Calculated properties

- wurtzite cadmium sulfide [P63mc]: mBJ theoretical bandgap energy 2.65 eV [lab value: band gap 2.45 eV (wurtzite, direct)]
- MgHgO2 [P3m1]: r2SCAN+D4 min. optical phonon freq. at Γ (imag. as negative) 34.60 1/cm
- W2Mo [Fmmm], -1.5% [100] uniaxial strain: EAM (force field) E(ε) − E(0) 4.424 meV per atom, σ (uniaxial, tension positive) -5.946 GPa
- Mn2Fe2CoNi3 [P4mm], +1.5% biaxial strain in the (001) plane: GGA-PBEsol magnetization M 1.10 μ_B/atom
- Li2AgCl3 [Immm], (100) biaxial strain, ε = +2.4%: MACE-MPA-0+D3(BJ) (machine-learned potential) volume 18.7 Å³/atom
- MoS2, sheet: r²SCAN CBM depth below vacuum 4.45 eV
- γ-iron: GGA-PBE (remark: not the ground state) density ρ 8.804 g cm⁻³, mean nearest-neighbour (NN) spacing 2.460 Å, lattice constant a 3.480 Å, average nearest-neighbor distance at the 12-coordinate Fe site 2.460 Å [lab value: density 7.65 g/cm³ (γ, fcc, high-temperature phase), a = 3.656 Å (fcc, high-temperature phase)]
- Sn4S3Se2Te3 [Pm], -1.2% [010] uniaxial strain: PBE+D3(BJ) near-Fermi-level density of states (DOS, window half-width ≈ 0.4 eV) 0.295 states/eV per atom, E(ε) − E(0) 0.994 meV per atom, σ (uniaxial, tension positive) -0.775 GPa
- TaVO4 [Cmmm], spins alternating (010) planes: GGA-PBE magnetization M 0.00 μ_B/atom
- SnSi5Ge6 [C2], +2% [010] uniaxial strain: AM05 electron effective mass 0.26 m0
- 2H-tungsten diselenide, (0001) biaxial strain, ε = +3%: PBE+D3(BJ) (remark: doubtful) mean electronic dielectric constant ε∞ 13.42
- ordered InSe0.75S0.25 [P3m1]: PBE+D3(BJ) volume 28.5 Å³/atom
- ZnSnSi2O7 [C2]: MACE-MPA-0 (machine-learned potential) formation enthalpy -2.37 eV atom⁻¹
- TiCrRu2N4 [P3m1], at 2.5 GPa: GGA-PBEsol volume 9.1 Å³/atom
- ordered W0.5Mo0.5O3 [P4mm]: LDA (remark: doubtful: it includes the strain energy of another functional's geometry) formation enthalpy -2.33 eV atom⁻¹
- gold(III) oxide [Fdd2], +1.6% [001] uniaxial strain: AM05 volume 13.2 Å³/atom [lab value: unstrained Au2O3 (Fdd2): volume 12.95 Å³/atom (diffraction)]
- lithium manganese phosphate [R-3]: PW91 (remark: not the ground state) maximum local spin moment 4.564 μ_B, total-energy difference E − E_Pnma 82.54 meV per atom [lab value: LiMnPO4 (olivine, Pnma): ordered moment 4.29 μB (for Mn)]
- La3Ru4Fe4B6 [Fmm2]: SevenNet-0 (machine-learned potential) volume 13.2 Å³/atom
- Cd3ZnSe3Te [P3m1]: PET-OMAD-S (machine-learned potential) volume 28.1 Å³/atom
- Mo2CoNi [Pmmm]: PET-OMat-S (machine-learned potential) min. optical phonon freq. at Γ (imag. as negative) 106.2 1/cm
- CuZnO2 [P-4m2]: SevenNet-l3i5 (machine-learned potential) volume 12.0 Å³/atom
- SrTi2HfO6 [Imm2]: GGA-PBEsol magnetization M 0.20 μ_B/atom
- nickel tantalate [P-1], (001) biaxial strain, ε = -1%: PET-OMat-S (machine-learned potential) E(ε) − E(0) 1.334 meV per atom, half-trace of the in-plane stress tensor (compression negative) -1.647 GPa
- titanium dioxide [Pa-3], same cell size and shape as SnO2: GGA-PBE (remark: without LO-TO splitting) highest-frequency Γ mode without LO–TO splitting 508 1/cm [lab value: unstrained TiO2 (rutile, P42/mnm): highest zone-centre phonon 826 cm⁻¹ (single crystal, B2g mode)]